First-principles data

Compound & Symmetry & System & experiment & Theory & Remark & Result \\
\hline
YPd$_{4}$Cu$_{2}$Si & R$\bar{3}$m, #166 & - & - & PBEsol & - & electronic DOS in a window of about ±0.2 eV centered on the Fermi energy 0.468 states/eV per atom \\
trigonal Ti2ReSe2Te4 & P3m1, #156 & - & - & r²SCAN+rVV10 & - & formation energy from the elements -0.6 eV/atom \\
SnV$_{4}$CGe$_{4}$ & I$\bar{4}$m2, #119 & at the lattice parameters of SnSi$_{4}$CGe$_{4}$ & - & r²SCAN & - & electronic DOS in a window of about ±0.2 eV centered on the Fermi energy 0.755 states/eV per atom; degree of spin polarisation around E$_{F}$ 38.21 %; maximum local spin moment 2.372 Bohr magnetons \\
C$_{26}$H$_{34}$N$_{4}$ & P$\bar{1}$, #2 & P = 3 GPa & - & r²SCAN+D3(BJ) & doubtful: the cell isn't fully relaxed & harmonic average of the effective mass of holes over crystal directions 1.125 m₀ \\
NaAuC$_{2}$ & P4/mmm, #123 & ε$_{biax}$ = +2% in the (001) plane & - & PBEsol+D3(BJ) & - & calculated direct gap E$_{g}$,dir 1.411 eV \\
rock-salt cobalt(II) oxide & - & +1.6% (110) biaxial strain, out-of-plane dimension fixed & - & PBEsol+DMFT & not the ground state & maximum long-time d-shell magnetic moment in the paramagnetic phase 2.867 Bohr magnetons; largest instantaneous d-shell moment m$_{inst}$ 2.889 Bohr magnetons \\
Ba2CoPO6 & Fm-3m & - & - & PBEsol+DMFT & - & maximum long-time d-shell magnetic moment in the paramagnetic phase 3.785 Bohr magnetons; largest instantaneous d-shell moment m$_{inst}$ 3.810 Bohr magnetons \\
MnTiVO$_{4}$ & Cm, #8 & - & - & r²SCAN & - & a 10.55 angstrom; cell length b 2.967 angstrom; lattice constant c 5.419 angstrom; ρ 4.885 g/cc; avg. NN distance r$_{NN}$ 1.988 angstrom; conventional unit cell angle β 119.3 ° \\
InSb & P42/mnm & - & InSb (F-43m): volume = 33.98 Å³/atom (diffraction) & r²SCAN+rVV10 & - & atomic volume 37 Å³ per atom \\
C$_{16}$H$_{12}$N$_{8}$O$_{2}$ & P$\bar{1}$, #2 & - & - & r²SCAN+D3(BJ)-ATM & doubtful & effective mass of electrons 4.98 m₀ \\
NbWGe$_{2}$Si$_{2}$ & C2/m, #12 & P = 2.5 GPa & - & PET-OMAD-S (machine-learned potential) & - & atomic volume 14 Å³ per atom \\
Zr$_{5}$Ni$_{4}$Al & P4/m, #83 & - & - & PBEsol & - & electronic DOS in a window of about ±0.2 eV centered on the Fermi energy 0.705 states/eV per atom \\